formula & space group & method & result & expt. \\
\hline
HfSi2 & P6222 & r2SCAN meta-GGA & cell volume per atom 16.0 Å³ per atom & HfSi2 (Cmcm): volume 16.23 Å³/atom (diffraction) \\
Ca$_4$MnTe$_5$ & I$\bar{4}$ & HSE06, on the structure from r²SCAN+rVV10 & optical permittivity ε$_{opt}$ 4.20 & - \\
O$_5$Y$_2$Zr & Pnma & r2SCAN meta-GGA & cell volume per atom 14.2 Å³ per atom & - \\
CaNb$_2$O$_4$ & Pbcm & Slack's formula on r²SCAN's elastic constants & Slack-model lattice thermal conductivity κ$_L$ at 300 K 7.07 W/m·K & - \\
(110) CdMg$_2$Se$_4$Zn surface & I$\bar{4}$2m & r²SCAN+rVV10 & specific surface energy 0.57 J/m² & - \\
raspite (lead(II) tungstate) & - & r²SCAN+rVV10 & cell volume per atom 14.8 Å³ per atom & volume 14.89 Å³/atom (diffraction) \\
MoN$_4$Sc$_3$ & P2/c & r2SCAN meta-GGA & formation enthalpy -1.78 eV per atom & - \\
TiGe2O6 & C2/c & r2SCAN meta-GGA & lattice thermal conductivity along the most conductive direction at 300 K (r2SCAN) 4.86 W/m·K & - \\